{"compound": "K2SbNbO6", "space_group": "Pmm2", "system": "-3% biaxial strain in the (100) plane", "method": "DFT-r2SCAN", "CBM effective mass [m0]": 0.28}
{"compound": "Ta2Si4C5", "space_group": "R-3m", "method": "rVV10", "volume per atom [Å3/atom]": 11.6}
{"compound": "2H delafossite AgAlO2", "method": "DFT-PBEsol", "remark": "without LO-TO splitting", "highest-frequency Γ mode without LO–TO splitting [cm⁻¹]": 782, "measured": "AgAlO2 (3-layer polytype, R-3m): highest zone-centre phonon = 711 cm⁻¹ (powder, Raman)"}
{"compound": "Cr3CuO8Y", "space_group": "#156", "method": "PBE+U", "lattice parameter along the a axis [angstrom]": 5.934, "cell parameter along the c axis [angstrom]": 5.075}
{"compound": "O5TiW", "space_group": "#31", "method": "DFT-PBEsol", "maximum distance from Ti to its first-shell neighbors [angstrom]": 1.697}
{"compound": "CuInOTe", "space_group": "#25", "method": "DFT-PBEsol", "average DOS within approximately ±0.2 eV of the Fermi level [states/eV per atom]": 0.308, "mean Fermi speed [10⁵ m/s]": 4.175}
{"compound": "Ba2O9PbZr3", "space_group": "#123", "method": "PET-MAD-S 1.6 (machine-learned potential)", "volume per atom [Å3/atom]": 14.7}
{"compound": "N5TaTi4", "space_group": "#187", "method": "PET-OMat-S (machine-learned potential)", "elastic tensor component C44 [GPa]": 128.1}
{"compound": "CoFe2Ni5", "space_group": "#47", "method": "DFT-PBEsol", "volume per atom [Å3/atom]": 10.6}
{"compound": "ordered Sn0.125Si0.875", "space_group": "#156", "system": "+1% (0001) biaxial strain", "method": "GFN1-xTB (tight binding)", "energy relative to the unstrained structure [meV per atom]": 2.019, "direction-averaged in-plane stress σip (positive for tension) [GPa]": 1.525}
{"compound": "NiO6ReSr2", "space_group": "#225", "method": "DFT-PBE", "remark": "doubtful", "net magnetic moment μ [μB per atom]": 0.04}
{"compound": "CaLi2S4Zr", "space_group": "#7", "method": "SevenNet-l3i5 (machine-learned potential)", "B0 [GPa]": 52}
{"compound": "moganite (O2Si)", "method": "DFT-PBEsol", "volume per atom [Å3/atom]": 13.0, "measured": "volume = 12.67 Å³/atom (298 K, diffraction)"}
{"compound": "ordered MoS1.25Se0.75", "space_group": "#156", "system": "+1% (0001) biaxial strain", "method": "PBE+D3(BJ)", "hole conductivity effective mass (directional harmonic mean) [m0]": 0.859, "energy relative to the unstrained structure [meV per atom]": 2.874, "direction-averaged in-plane stress σip (positive for tension) [GPa]": 2.493}
{"compound": "F6RbSb", "space_group": "#148", "method": "DFT-r2SCAN", "εs": 4.9}
{"compound": "Mg2GeSiO6", "space_group": "R3", "method": "DFT (LDA)", "remark": "doubtful: it includes the strain energy of another functional's geometry", "enthalpy of formation [eV/atom]": -2.78}